Simulation summary

Crystal  Space group  Case  Theory  Result  experimental value
barium gold oxide (BaAu<sub>2</sub>O<sub>2</sub>)  No. 141  (103) surface plane  r²SCAN+rVV10  E<sub>surf</sub> 0.80 J m⁻²  -
antimony phosphate  No. 11  -  HSE  magnetic moment 0.00 μB per atom  -
LaAgAlTaO<sub>6</sub>  No. 129  -  HSE  computed E<sub>g</sub> (direct) 4.63 eV  -
magnesium mercury zinc selenide (Mg<sub>30</sub>HgZnSe<sub>32</sub>)  No. 221  -  r²SCAN+rVV10  D<sub>calc</sub> 4.50 g/cc; E<sub>hull</sub> (compound itself excluded from the hull) 22 meV per atom; cohesive energy (E<sub>coh</sub>) 3.63 eV/atom  -
BaInI3  Pnma  -  r²SCAN  D<sub>calc</sub> 4.84 g/cc; E<sub>hull</sub> (compound itself excluded from the hull) 40 meV per atom; cohesive energy (E<sub>coh</sub>) 3.07 eV/atom  -
gadolinium pyrosilicate  No. 2  -  r²SCAN  ΔH<sub>f</sub> -3.45 eV/atom  -
aluminum oxide (Al<sub>12</sub>O<sub>17</sub>)  No. 63  -  r²SCAN+rVV10  bulk modulus 160 GPa  -
Ni<sub>16</sub>Ge<sub>15</sub>Sb  No. 6  -  r²SCAN  volume 13.6 Å³ per atom  -
scandium hafnium nitride (ScHf<sub>3</sub>N)  No. 31  -  r²SCAN  shear modulus of elasticity 68 GPa; Young's modulus E 173 GPa  -
potassium copper vanadium selenide (K<sub>2</sub>CuVSe<sub>4</sub>)  No. 70  -  r²SCAN+rVV10  ΔH<sub>f</sub> -1.04 eV/atom  -
manganese iridium antimonide (Mn<sub>3</sub>Ir<sub>2</sub>Sb<sub>3</sub>)  No. 44  -  r²SCAN  ΔH<sub>f</sub> -0.29 eV/atom  -
β-tetraphosphorus trisulfide diiodide  -  -  r²SCAN+rVV10  volume 28.0 Å³ per atom  volume 28.40 Å³/atom (diffraction)
zinc iodide  No. 43  -  r²SCAN+rVV10  D<sub>calc</sub> 4.32 g/cc; E<sub>hull</sub> (compound itself excluded from the hull) 18 meV per atom; cohesive energy (E<sub>coh</sub>) 2.18 eV/atom  ZnI2 (I41/acd): cohesive energy 1.91 eV per atom (heats of formation); ZnI2 (phase not stated): density 4.74 g/cm³ (hexagonal)
TaVSiO<sub>7</sub> (100)  No. 198  on: anion  r²SCAN  anion-site hydrogen adsorption energy ΔE<sub>ads</sub> -2.18 eV  -
intermetallic Mg<sub>8</sub>Bi<sub>7</sub> (01-13)  No. 164  -  r²SCAN+rVV10  work function φ 3.58 eV  -
Na<sub>2</sub>Sn(SH)<sub>6</sub>  No. 148  -  r²SCAN+rVV10  ΔH<sub>f</sub> -0.50 eV/atom  -